Simulation summary

As measured, PdSi (Pnma) has a volume of 14.51 Å³/atom (diffraction). According to DFT (PBE), MnP-type PdSi [Pnma] has a cell volume per atom of 15.0 Å³ per atom.
At the DFT (PBEsol) level, the (111) surface of vacancy-ordered double perovskite Cs2PbCl6 [Fm-3m] (12.5 Å film) shows an ionisation energy of 6.97 eV.
According to SCAN, HfGeO$_{4}$ [P2$_{1}$/c] has a heat of formation of -2.80 eV per atom.
According to MACE-MPA-0 (machine-learned potential), the La-Bi-Pb compound LaBiPb$_{2}$ [P4/mmm] has an elastic-constant Debye temperature T$_{D}$ of 126.2 K.
According to DFT (PBEsol), the (11$\bar{2}$0) surface plane of Ag-Al compound Ag$_{2}$Al$_{5}$ [R$\bar{3}$m] (4.3 Å thin film) (remark: doubtful: the cells may differ in a second way, such as a distortion that only some of them made, so their differences needn't come from the stated change) has a mean nearest-neighbour (NN) spacing of 2.635 Å, a film thickness (nucleus to nucleus) of 2.840 Å and a minimum atomic pair distance r$_{min}$ of 2.600 Å.
At the DFT (r2SCAN) level, the (11$\bar{2}$0) surface plane of ordered Ga$_{0.5}$Al$_{0.5}$P [P3m1] (3.8 Å thin film) shows an E$_{vac}$ − E$_{CBM}$ of 3.70 eV.
In experiments on bulk AgInSe2 (chalcopyrite, I-42d), the band gap is 1.24 eV. According to PBE+D3(BJ), the (110) surface plane of chalcopyrite AgInSe$_{2}$ (6.6 Å thin film) has a calculated minimum direct band gap of 1.340 eV.
According to DFT (PBE), the Ti-Ag compound TiAg [C2/m] has an average distance from Ti to its 12 nearest neighbors of 2.898 Å and an average distance from Ag to its 12 nearest neighbors of 2.906 Å.
At the PBE+D3(BJ) level, a sheet of CaH2O2 [P-3m1] (2 layers) shows an ionisation energy of 4.84 eV.
According to DFT (r2SCAN), a neutral Nb-on-S antisite in a sheet of NbS2 (36-atom cell) (remark: doubtful) has a WF of 5.28 eV.
According to MACE-MPA-0 (machine-learned potential), the (10$\bar{1}$0) surface plane of h-ZrRuP [P$\bar{6}$2m] (5.6 Å thin film) has a surface energy σ of 2.02 J m-2.
According to DFT (r2SCAN), the hafnium iridium cobalt arsenide HfIr$_{3}$Co$_{3}$As$_{4}$ [Amm2] has a D(E) averaged from about 0.4 eV below to about 0.4 eV above E$_{F}$ of 0.577 states/eV per atom.
At the PET-MAD-S 1.6 (machine-learned potential) level, the (100) surface plane of silver lithium sulfide AgLiS [Cmcm] (6.8 Å thin film) shows a surface energy σ of 0.43 J m-2.
At the PET-OMat-S (machine-learned potential) level, InAlPAs [R3m] shows a cell volume per atom of 24.9 Å³ per atom.
At the DFT (PBEsol) level, the (110) surface of VAuZn2 [P4/mmm] (3.9 Å film) shows a mean nearest-neighbour (NN) spacing of 2.566 Å, a film thickness (nucleus to nucleus) of 2.540 Å and a minimum atomic pair distance r$_{min}$ of 2.384 Å.
Experiment gives Cs2PtC2 (P-3m1) a volume of 28.71 Å³/atom (diffraction). At the DFT (PBEsol) level, the cesium platinum carbide Cs$_{2}$PtC$_{2}$ [P$\bar{3}$m1] shows a cell volume per atom of 28.2 Å³ per atom.